Simulation summary

crystal	symmetry	case	theory	result	measured
ordered Ga₀.₇₅Al₀.₂₅Te₀.₁₂₅Se₀.₈₇₅	P3m1	ε_biax = -1% in the (101̄0) plane	LDA	hole mass (harmonic mean over directions) 0.261 m_e	-
ordered In₀.₈Al₀.₂P₀.₂As₀.₈	Cm	ε_biax = -3% in the (010) plane	r²SCAN	lattice constant a 13.60 Å; lattice constant b 4.312 Å; lattice constant c 10.05 Å; density 5.292 g/cm³; mean distance to the nearest neighbour 2.509 Å; shortest distance from As to its first shell of neighbours 2.413 Å	-
orthorhombic MnFeP	Pnma	-	PBE	largest spin moment on one atom 2.520 μB	ordered moment 2.6 μB (for Mn)
CdZn₅O₆	Cm	ε_biax = +2.4% in the (100) plane	LDA	mean in-plane stress, positive in tension 5.298 GPa	-